crystal, symmetry, case, functional, remark, theoretical band-gap energy [eV], measured
Hf2Si, "I4/mcm, #140", "+3% uniaxial strain along [100], other dimensions held", HSE06, -, 0.00, -
mawsonite SnFe2Cu6S8, -, -, HSE06, not the ground state, 0.00, -
NaLiMgZrSe4, P2/m, -1% uniaxial strain along [100], HSE06, -, 1.30, -
ZnN6, "C2, #5", -, BLYP, -, 3.71, -
Al2InCo, "Cmcm, #63", -, HSE03, -, 0.00, -
CaPb3O4, "Cmmm, #65", -, PBEsol, -, 0.00, -
Al4CuPd2, "R-3m, #166", -, LDA, -, 0.00, -
Zr2SrBaAs4O16, "C2/m, #12", +2.4% shear strain between [010] and [001], HSE06, -, 5.51, -
VCsSe2, "C2/c, #15", spins ferromagnetic, r2SCAN, -, 0.00, -
MnV, Pm-3m, -, HSE06, -, 0.00, -
Zn3In3Si2TaO14, "P321, #150", -, PBE0, -, 4.36, -
In4P2BiSb, "Pmm2, #25", -1.5% uniaxial strain along [100], HSE06, -, 0.00, -
Ni6In2BiSb, P-6m2, -, r2SCAN, -, 0.00, -
Ga3Se2S, P3m1, -0.75% biaxial strain in the (0001) plane, HSE06+D3, -, 2.18, -
Ta2BiInO8, "I-4, #82", -, M06-SX, -, 3.46, -
SiSn, "P3m1, #156", "-2.25% biaxial strain in the (0001) plane, other dimensions held", HSE06, -, 0.98, -
antiperovskite AlTi3N, -, "+3.6% uniaxial strain along [001], other dimensions held", BLYP, -, 0.00, -
Sn2NiPd3Sb6, "R-3, #148", +1% biaxial strain in the (10-10) plane, PBEsol, -, 0.00, -
PdMnCo2, "P4/nmm, #129", -, PBEsol+DMFT, -, 0.00, -
AlGaScN3, "P3m1, #156", +3.6% shear strain between [0001] and [11-20], HSE06, -, 2.45, -
ZrPt3TeSe7, "P3m1, #156", at 2 GPa, HSE06+D3(BJ), -, 0.00, -
CTe2, "Pbcn, #60", +2.4% biaxial strain in the (001) plane, DD-PBE0, -, 2.12, -
C26H20N2O4Te4, "C2/c, #15", -, r2SCAN+D3(BJ), -, 0.82, -
AlAgY, "C2/m, #12", -, SCAN+rVV10, -, 0.00, -
Bi2Zn3S2Cl8, "C2/m, #12", -, r2SCAN+D4, -, 3.04, -
NiPt2Cr, "I-4m2, #119", -, TASK, -, 0.00, -
cubic perovskite SnCaO3, "Pm-3m, #221", -, DD-RSH-CAM, -, 5.19, "SnCaO3 (Pnma): band gap 4.4 eV (powder, diffuse reflectance)"
CH6F6N3As, "R-3m, #166", at 6 GPa, rMGGAC, -, 4.05, -
Sn2Cu2AuNi3, "Amm2, #38", "+3% uniaxial strain along [001], other dimensions held", r2SCAN, -, 0.00, -
Pd4Sr2As3, "I-4m2, #119", -, HSE06, -, 0.00, -
In5P2Bi2Sb, "C2, #5", -1.5% biaxial strain in the (001) plane, HSE06, -, 0.00, -
BiRuCa2O6, "C2/m, #12", -, LDA, -, 0.00, -